Simulation summary

According to PBEsol, In2GaP3 (space group I-4m2) (on the lattice of In2GaAs3) (remark: doubtful: the gap is so narrow that the bands may be crossed or inverted) has a theoretical bandgap of 0.13 eV.

At the HSE06@PBE level, rock-salt CsCl (+1% uniaxial strain along [111]) shows a theoretical bandgap of 6.28 eV. Measurements on unstrained CsCl (Pm-3m) find a band gap of 8.2 eV.

At the PBEsol level, the magnesium cadmium zinc telluride Mg2CdZnTe4 (space group Pm, monoclinic) (Pm order with 46% unlike pairs) shows a theoretical bandgap of 1.30 eV.

At the HSE06@PBE level, the lithium zinc phosphide LiZnP (space group F-43m, cubic) (+0.5% uniaxial strain along [001]) shows a theoretical bandgap of 1.91 eV. Experimentally, unstrained LiZnP (half-Heusler, F-43m) has a band gap of 2.04 eV.

At the SCAN level, intermetallic Nb3Ru2Al7 (space group Fmmm, orthorhombic) (-1.5% biaxial strain in the (100) plane) shows a theoretical bandgap of 0.00 eV.

At the HSE03 level, Sr2ZrTiO6 (space group I4/m) (+1% uniaxial strain along [001], other dimensions held) shows a theoretical bandgap of 3.89 eV.

At the PBE level, TiSi3O8 (space group C222, orthorhombic) shows a theoretical bandgap of 2.97 eV.

At the LAK level, Ge2Sb2SeTe4 (space group Cm, monoclinic) (-3% biaxial strain in the (010) plane) shows a theoretical bandgap of 0.00 eV. In experiments on Ge2Sb2SeTe4 (alloy, R-3m), the band gap is 0.59 eV (film, FTIR reflectance and ellipsometry).

According to PBE, ordered Fe2Sb0.5As0.5 (space group P4mm, tetragonal) has a theoretical bandgap of 0.00 eV.

According to r2SCAN, CaKCO3F (space group P-6m2, hexagonal) (on the lattice of KSrCO3F) has a theoretical bandgap of 4.62 eV.

According to PBEsol, MgZnO2 (space group R-3m) (+2% uniaxial strain along [0001]) has a theoretical bandgap of 2.08 eV. As measured, Mg0.5Zn0.5O (alloy) has a band gap of 4.5 eV (film).

At the AM05 level, the lead zirconium titanium oxide Pb2ZrTiO6 (space group P4mm, tetragonal) (+2.4% biaxial strain in the (110) plane) shows a theoretical bandgap of 1.70 eV.

According to WC, SrLaGaO4 (space group I4mm) has a theoretical bandgap of 3.29 eV.

At the GW (G0W0 from PBE) level, cubic BaTiO3 (space group Pm-3m) shows a theoretical bandgap of 3.05 eV. Experimentally, it has a band gap of 3.41 eV (thermal gap from high-temperature equilibrium conductivity (above 600 C), conductivity minimum vs PO2).

According to r2SCANh, ZrSi2O6 (space group C2, monoclinic) has a theoretical bandgap of 6.68 eV.

At the PBEsol level, intermetallic RuNiAl4 (space group R-3m, rhombohedral) (+1% biaxial strain in the (10-10) plane) shows a theoretical bandgap of 0.00 eV.

At the PBEsol level, Li2MnCoAs2 (space group P-4m2) (-2.4% biaxial strain in the (001) plane) shows a theoretical bandgap of 0.00 eV.

At the GW (G0W0 from PBE) level, wurtzite InP (space group P6_3mc, hexagonal) shows a theoretical bandgap of 1.14 eV. As measured, InP (P63mc) has a band gap of 1.42 eV (nanostructure, 300 K, photoluminescence).

According to PBE, corundum-type Ti2O3 (space group R-3c) (+1% uniaxial strain along [11-20]) has a theoretical bandgap of 0.00 eV. Measurements on unstrained Ti2O3 (corundum, R-3c) find a band gap of 0.1 eV (earlier experiment).

According to PBE0@PBE, Zr2Br5Cl3 (space group P1) has a theoretical bandgap of 4.98 eV.

According to HSE06, the titanium tungsten oxide TiWO5 (space group I4mm, tetragonal) has a theoretical bandgap of 1.88 eV.

According to PBE+D3(BJ), GaInSSe (space group P3m1, trigonal) has a theoretical bandgap of 0.72 eV.

According to GW (G0W0 from PBE), PbSi3C4 (space group P3m1, trigonal) has a theoretical bandgap of 1.31 eV.

According to LDA, SbNbTe4 (space group P-6m2, hexagonal) (+1.2% uniaxial strain along [1-100]) has a theoretical bandgap of 0.00 eV.